C8H6N2O2S4 (P-1) (at 3 GPa) was studied in r²SCAN+D3(BJ), where its mean electron mass equals 0.61 electron masses.
Within DFT-PBEsol, Mg$_{2}$AgGaTe$_{3}$Se (Cm) (50% unlike-species pairs, Cm ordering) is found to have an energy of formation of -0.6 eV per atom.
Within r²SCAN+rVV10, CdClI (C2/m) is found to have a mean electron mass of 0.29 electron masses.
Within HISS, TiIrCu$_{4}$ (F-43m) (+2.4% equibiaxial strain in (001), other strain components zero) is found to have a density of states within about 0.2 eV of the Fermi level of 0.647 states/eV per atom, an energy relative to the unstrained cell of 18.14 meV/atom and a mean in-plane stress, positive in tension of 9.084 GPa.
Within MACE-MPA-0 (machine-learned potential), NiPt (P2/m) (ε = +3% along [001], all other strain components zero) is found to have an energy relative to the unstrained cell of 11.45 meV/atom and a uniaxial stress, positive in tension of 8.635 GPa.
Ti$_{3}$V$_{2}$N$_{4}$ (C2/m) (at 8 gigapascals) was studied in r²SCAN+rVV10, where its density of states within about 0.2 eV of the Fermi level equals 0.259 states/eV per atom.
Within DFT-r2SCAN, KYIn$_{2}$I$_{6}$ (R3) is found to have a volume of 47 Å³ per atom.
Within LAK, NaTi$_{2}$O$_{4}$ (Pnma) is found to have a net moment of 0.1 μB per atom.
Within DFT-PBEsol, CsIO$_{3}$ (R3m) (-2.4% equibiaxial strain in (0001), other strain components zero) is found to have an energy relative to the unstrained cell of 5.622 meV/atom and a mean in-plane stress, positive in tension of -1.863 GPa.
RbTl$_{3}$I$_{4}$ (Cmmm) was studied in DSH, where its computed smallest direct gap equals 3.746 eV.
CsKOsO$_{4}$ (I-4) was studied in MACE-MPA-0 (machine-learned potential) (remark: without LO-TO splitting), where its top optical phonon equals 859 cm⁻¹.
Within HSE06+D3, C$_{23}$H$_{25}$NO$_{4}$ (P-1) is found to have a volume of 9 Å³ per atom. As measured, C23H25NO4 (P-1) has a volume of 9.66 Å³/atom (173 K, diffraction).
CuSn6Sb2 (P-62m) was studied in DFT-r2SCAN, where its energy of formation equals 0.2 eV per atom.
KInCl$_{3}$ (R-3) was studied in DFT-PBEsol, where its energy of formation equals -1.4 eV per atom.
Within PBE0, Al2S3 (Imm2) is found to have a computed smallest direct gap of 3.817 eV. In the lab, Al2S3 (α, P61) shows a band gap of 4.1 eV (300 K).
Sr$_{4}$SSe$_{3}$ (Cmmm) was studied in DFT-PBEsol, where its transverse speed of sound in a polycrystal equals 2.622 km/s and its elastic Debye temperature equals 281.3 K.
In$_{5}$PAs$_{4}$ (I4/mmm) was studied in r²SCAN-L, where its energy of formation equals -0.1 eV per atom.
Within vdW-DF-cx, V$_{5}$Mn$_{4}$Cu (P4/mmm) (at 6 gigapascals) is found to have a density of states within about 0.2 eV of the Fermi level of 0.548 states/eV per atom.
Within DFT-r2SCAN, HBr phase III (Cmc21) (+1.2% biaxial strain in the (001) plane) is found to have a hole mass (harmonic mean over directions) of 1.248 m_e.
Within AM05, delafossite CuGaO2 (R-3m) (-0.75% uniaxial strain along [11-20]) is found to have a mean electron mass of 0.45 electron masses.
Within PET-OMAD-S+D3(BJ) (machine-learned potential), K$_{2}$Li$_{2}$HfS$_{4}$ (C2/m) is found to have an energy of formation of -1.6 eV per atom.
Within DFT-r2SCAN, Ni$_{3}$In$_{2}$Te$_{2}$ (C2/m) is found to have a volume of 19 Å³ per atom.
Within SevenNet-0 (machine-learned potential), Ti$_{2}$GaC (R3m) (uniaxial strain ε = +2% along [1-100]) is found to have a volume of 14 Å³ per atom.
Within HISS+SOC, PdAl$_{2}$ (Fm-3m) (at 4 gigapascals) is found to have a computed band gap of 0.0 eV.